{"formula": "LaZrN2", "sg": "R-3m", "xc": "PET-MAD-S 1.6 (machine-learned potential)", "volume [Å³ per atom]": 15}
{"formula": "Li3Ba2Se2Te2", "sg": "I4/mmm, tetragonal", "xc": "PET-OMAD-S (machine-learned potential)", "remark": "without LO-TO splitting", "highest zone-center phonon frequency [cm⁻¹]": 522}
{"formula": "VFePd4", "sg": "Cmmm", "xc": "DFT (r2SCAN)", "remark": "doubtful", "volume [Å³ per atom]": 14}
{"formula": "SnW3V2", "sg": "Cmmm, orthorhombic", "xc": "DFT (r2SCAN)", "volume [Å³ per atom]": 16}
{"formula": "C8H12S4", "sg": "P-1, triclinic", "case": "at 1 GPa", "xc": "HSE06+D3", "longest distance from S to its first shell of neighbours [Å]": 1.609, "change in volume [%]": -8.626}
{"formula": "Tl2Fe3B2", "sg": "Cmmm, orthorhombic", "xc": "DFT (PBEsol)", "density of states within about 0.2 eV of the Fermi level [states/eV per atom]": 0.629, "spin polarisation near the Fermi level [%]": -37.22, "largest spin moment on one atom [μB]": 2.692}
{"formula": "IrCo3Mo12", "sg": "Fm-3, cubic", "xc": "DFT (PBEsol)", "net magnetic moment [μB per atom]": 0.2}
{"formula": "AlIr6Ti5", "sg": "Immm, orthorhombic", "xc": "DFT (r2SCAN)", "elastic Debye temperature [K]": 385.7}
{"formula": "SnNiRhSc", "sg": "F-43m, cubic", "xc": "PET-OMat-S (machine-learned potential)", "volume [Å³ per atom]": 16}
{"formula": "HfPd6Ge4", "sg": "P-6m2, hexagonal", "xc": "hybrid DFT (HSE06)", "density of states within about 0.4 eV of the Fermi level [states/eV per atom]": 0.246}
{"formula": "TiSn2S6", "sg": "P-31m, trigonal", "xc": "optPBE-vdW", "formation energy [eV per atom]": -0.8}
{"formula": "Al4Ga2N3P3", "sg": "Cm, monoclinic", "case": "+2% isotropic strain within the (100) plane", "xc": "hybrid DFT (HSE06)", "lattice constant a [Å]": 17.89, "lattice constant b [Å]": 3.557, "lattice constant c [Å]": 5.809, "density [g/cm³]": 3.436, "mean distance to the nearest neighbour [Å]": 2.041, "shortest distance from Al to its first shell of neighbours [Å]": 1.891}
{"formula": "V2NbCo3", "sg": "P4/mmm", "xc": "HSEsol", "remark": "doubtful: it relaxed to a cell whose proportions differ from the given one's by over 8%", "net magnetic moment [μB per atom]": 1.0}
{"formula": "manganese dihydride (MnH2)", "sg": "I4/mmm, tetragonal", "xc": "DFT (PBEsol)", "remark": "not the ground state", "density of states within about 0.4 eV of the Fermi level [states/eV per atom]": 0.700, "largest spin moment on one atom [μB]": 2.148, "orbital moment of the most magnetic element [μB]": 0.016}
{"formula": "mercuric sulfide (HgS)", "sg": "R3m, rhombohedral", "xc": "DFT (r2SCAN)", "lattice constant a [Å]": 4.201, "lattice constant c [Å]": 51.41, "density [g/cm³]": 7.376, "mean distance to the nearest neighbour [Å]": 2.570, "shortest distance from Hg to another atom [Å]": 2.569, "lab value": "HgS (cinnabar, P3121): density 8.18 g/cm³ (298 K, approximate)"}
{"formula": "TiNi2Pt", "sg": "P4/mmm", "case": "+3% biaxial strain in the (001) plane, other dimensions held", "xc": "N12", "mean Fermi velocity [10⁵ m/s]": 1.569, "energy relative to the unstrained cell [meV/atom]": 29.91, "mean in-plane stress, positive in tension [GPa]": 12.48}
{"formula": "Sn2SrTe3", "sg": "P-3m1, trigonal", "xc": "DFT (r2SCAN)", "elastic constant C13 [GPa]": 30.48, "elastic constant C33 [GPa]": 63.80, "elastic constant C44 [GPa]": 38.27, "Poisson's ratio (Hill average)": 0.242, "longitudinal speed of sound in a polycrystal [km/s]": 3.609, "transverse speed of sound in a polycrystal [km/s]": 2.106}
{"formula": "CrRh2Pb", "sg": "I4/mmm", "case": "on the lattice of CrRh2Sn", "xc": "hybrid DFT (HSE06)", "largest spin moment on one atom [μB]": 3.393}
{"formula": "CrNbSi3C5", "sg": "P3m1, trigonal", "xc": "vdW-DF-C09", "net magnetic moment [μB per atom]": 0.1}
{"formula": "Y3Ba7O2", "sg": "Cmmm, orthorhombic", "xc": "DFT (r2SCAN)", "remark": "doubtful: it relaxed to a cell whose proportions differ from the given one's by over 8%", "elastic Debye temperature [K]": 120.9}
{"formula": "lead monoxide (PbO)", "sg": "F-43m, cubic", "xc": "DFT-LDA", "energy relative to the P4/nmm structure [meV/atom]": 271.7}
{"formula": "PbMgCs2", "sg": "Cmcm, orthorhombic", "xc": "SOGGA", "formation energy [eV per atom]": -0.1}
{"formula": "C12H9NOS2", "sg": "P2_1/c, monoclinic", "case": "at 1 GPa", "xc": "HSE06+D3", "calculated smallest direct gap [eV]": 3.536, "hole mass (harmonic mean over directions) [m_e]": 1.693}
{"formula": "Al2Ga4As3Sb3", "sg": "P3m1, trigonal", "xc": "SG4", "formation energy [eV per atom]": -0.1}
{"formula": "Hf3Ge2", "sg": "P4/mbm, tetragonal", "case": "-3.6% isotropic strain within the (001) plane", "xc": "hybrid DFT (HSE06)", "calculated band gap [eV]": 0.0, "lab value": "unstrained Hf3Ge2 (P4/mbm): band gap 0 eV (metallic, no gap)"}
{"formula": "C8H12P4", "sg": "P-1", "case": "at 1.5 GPa", "xc": "r²SCAN+D3(BJ)", "remark": "doubtful", "mean electron effective mass [electron masses]": 1.53}
{"formula": "MoW4N5", "sg": "P-6m2, hexagonal", "case": "-1% isotropic strain within the (11-20) plane", "xc": "DFT (r2SCAN)", "lattice constant a [Å]": 2.842, "lattice constant c [Å]": 14.32, "density [g/cm³]": 14.82, "mean distance to the nearest neighbour [Å]": 2.164, "shortest distance from N to its first shell of neighbours [Å]": 2.137, "longest distance from N to its first shell of neighbours [Å]": 2.221}
{"formula": "V2PdTe6", "sg": "C2/m, monoclinic", "xc": "optPBE-vdW", "remark": "doubtful: it includes the strain energy of another functional's geometry", "formation energy [eV per atom]": -0.3}
{"formula": "MgZn3S4", "sg": "P-43m", "xc": "DFT (r2SCAN)", "volume [Å³ per atom]": 20}
{"formula": "Na3SeO4F", "sg": "I4/mcm, tetragonal", "xc": "DFT-LDA", "volume [Å³ per atom]": 12}
{"formula": "Zn3MgSTe3", "sg": "Amm2, orthorhombic", "case": "+1% [100] uniaxial strain", "xc": "DFT (PBEsol)", "hole mass (harmonic mean over directions) [m_e]": 0.247, "energy relative to the unstrained cell [meV/atom]": 0.422, "uniaxial stress, positive in tension [GPa]": 0.549}
{"formula": "Ga2SeTe2", "sg": "Imm2", "case": "+1.5% uniaxial strain along [100]", "xc": "hybrid DFT (HSE06)", "remark": "doubtful", "hole mass (harmonic mean over directions) [m_e]": 0.437}